{"compound": "RuCo2NiSi8", "space_group": "P2/m", "method": "PBEsol", "density of states within about 0.4 eV of the Fermi level [states/eV per atom]": 0.338}
{"compound": "Ga3AlN2AsP", "space_group": "Cm", "system": "(010)-plane biaxial strain: -0.75%", "method": "LDA", "remark": "doubtful", "density of states within about 0.2 eV of the Fermi level [states/eV per atom]": 0.086}
{"compound": "NbSiC2", "space_group": "P3m1", "method": "r2SCAN", "volume [Å³ per atom]": 12}
{"compound": "2H-ScCuO2", "space_group": "P63/mmc", "system": "+2.4% biaxial strain in the (10-10) plane", "method": "r2SCAN", "lowest optical phonon at the zone centre (negative if imaginary) [cm⁻¹]": 64.85}
{"compound": "CaAl2Si2-type BaCd2As2", "method": "MACE-MPA-0 (machine-learned potential)", "volume [Å³ per atom]": 28}
{"compound": "Sc2H3P3O9", "space_group": "P6_3/m", "system": "(0001)-plane biaxial strain: +2.4%", "method": "HSE03", "calculated band gap [eV]": 6.3}
{"compound": "palladium(II) bromide (PdBr2)", "space_group": "C2/c", "system": "under +2.4% shear between [001] and [010]", "method": "PBE0@PBE", "calculated band gap [eV]": 2.4}
{"compound": "ordered Hf0.25Ti0.75O2", "space_group": "Cmmm", "method": "PBEsol", "hole mass (harmonic mean over directions) [m_e]": 2.686}
{"compound": "Ru3PtPdNi", "space_group": "Pmm2", "system": "ε_biax = +2% in the (001) plane, all other strains zero", "method": "rSCAN", "calculated band gap [eV]": 0.0}
{"compound": "sodium peroxide (NaO)", "space_group": "Immm", "method": "GW (G₀W₀@PBE)", "calculated smallest direct gap [eV]": 5.325}
{"compound": "RbGaOSe", "space_group": "Pmm2", "method": "PW91", "density of states within about 0.2 eV of the Fermi level [states/eV per atom]": 0.208, "mean Fermi velocity [10⁵ m/s]": 3.940}
{"compound": "ordered Sc0.5In0.5N", "space_group": "C2/m", "system": "(001)-plane biaxial strain: +1.5%", "method": "LDA", "volume [Å³ per atom]": 12}
{"compound": "BaZrSb6", "space_group": "C2/m", "system": "(001)-plane biaxial strain: +1.2%", "method": "PBE", "energy relative to the unstrained cell [meV/atom]": 1.215, "mean in-plane stress, positive in tension [GPa]": 0.530}
{"compound": "NaNbO2", "space_group": "P6_3/mmc", "method": "PBEsol", "lattice constant a [Å]": 2.946, "lattice constant c [Å]": 11.51, "density [g/cm³]": 5.674, "mean distance to the nearest neighbour [Å]": 2.184, "observed": "a = 2.955, c = 11.647 Å (diffraction)"}
{"compound": "Ga3Al3NAs5", "space_group": "Pm", "method": "PET-MAD-S 1.6 (machine-learned potential)", "bulk modulus [GPa]": 76}
{"compound": "Zr3HfO8", "space_group": "P-4m2", "system": "+1.5% biaxial strain in the (110) plane", "method": "PBEsol", "energy relative to the unstrained cell [meV/atom]": 6.270, "mean in-plane stress, positive in tension [GPa]": 5.998}
{"compound": "Ni2In3", "space_group": "P-3m1", "method": "PBEsol", "density of states within about 0.2 eV of the Fermi level [states/eV per atom]": 0.336}
{"compound": "CuAu-ordered GaSb0.5As0.5", "space_group": "P-4m2", "system": "ε_biax = +1% in the (001) plane, all other strains zero", "method": "PBE", "mean distance to the nearest neighbour [Å]": 2.582, "shortest distance from As to its first shell of neighbours [Å]": 2.554, "longest distance from As to its first shell of neighbours [Å]": 2.554}
{"compound": "GeSi3O8", "space_group": "P321", "method": "revTPSS", "remark": "doubtful: it includes the strain energy of another functional's geometry", "formation energy [eV per atom]": -2.5}
{"compound": "Ga7Te10", "space_group": "R32", "system": "+2.4% axial strain along [1-100] at fixed cross-section", "method": "PBEsol", "energy relative to the unstrained cell [meV/atom]": 1.623, "uniaxial stress, positive in tension [GPa]": 0.823}
{"compound": "CoPt2Si6", "space_group": "Immm", "method": "r2SCAN", "volume [Å³ per atom]": 15}
{"compound": "Ge2SbGaTe5", "space_group": "P3m1", "system": "ε_biax = +2.4% in the (0001) plane, all other strains zero", "method": "RPBE", "remark": "doubtful", "density of states within about 0.2 eV of the Fermi level [states/eV per atom]": 0.217}
{"compound": "W", "space_group": "Im-3m", "method": "rSCAN", "elastic constant C44 [GPa]": 143.1, "Poisson's ratio (Hill average)": 0.294, "longitudinal speed of sound in a polycrystal [km/s]": 5.260, "transverse speed of sound in a polycrystal [km/s]": 2.840, "elastic Debye temperature [K]": 376.8, "observed": "C44 = 160 GPa (bcc), Poisson's ratio = 0.28 (wire), longitudinal speed of sound = 5410 m/s, or 5.41 km/s (polycrystal, drawn), transverse speed of sound = 2.86 km/s (298 K), Debye temperature = 310 K (3-layer polytype, calorimetric, fitted where Cm = half of 3R)"}
{"compound": "Fe2Co3Ni3", "space_group": "R-3m", "method": "PET-OMat-S (machine-learned potential)", "formation energy [eV per atom]": 0.1}